Computed values

PBEsol run on orthorhombic ordered AlP0.25As0.75 (space group Pmm2, orthorhombic), ε_biax = -2.4% in the (001) plane finished: d_max from P to its first coordination shell = 2.376 Å, strain component in the direction normal to (001) = 2.388 %
LDA run on VTeSe, two-dimensional (2D) nanosheet (remark: doubtful) finished: work function φ = 5.10 eV
LDA run on hexagonal CrNbS4 (space group P-6m2, hexagonal) (remark: doubtful) finished: near-Fermi-level density of states (DOS, window half-width ≈ 0.2 eV) = 0.456 states/eV per atom
PBEsol run on tetragonal KCdSb (space group P4/nmm, tetragonal), ε_biax = -3% in the (001) plane (remark: without LO-TO splitting) finished: ω_max(Γ) = 154 cm-1
PBEsol run on trigonal Al6P3As2Sb (space group P3m1, trigonal) (remark: doubtful: the gap is so narrow that the bands may be inverted) finished: conduction-band effective mass = 0.37 m_e
r2SCAN run on tetragonal CsRbMnCl4 (space group I4mm, tetragonal), AFM stacking of FM (001) layers (remark: doubtful: it includes the strain energy of another functional's geometry) finished: energy referenced to the solution from a ferromagnetic initial guess = -1.60 meV per Mn atom
PBE run on trigonal ordered VSSe0.5Te0.5 (space group P3m1, trigonal), in the Mo2S2SeTe lattice finished: net spin moment = 0.30 Bohr magnetons per atom
rigid-ion Morse (force field) run on rhombohedral scandium aluminate (space group R32, rhombohedral) finished: cell volume per atom = 10.1 A^3/atom [experiment: ScAlO3 (Pnma): volume 9.30 Å³/atom (283 K, diffraction)]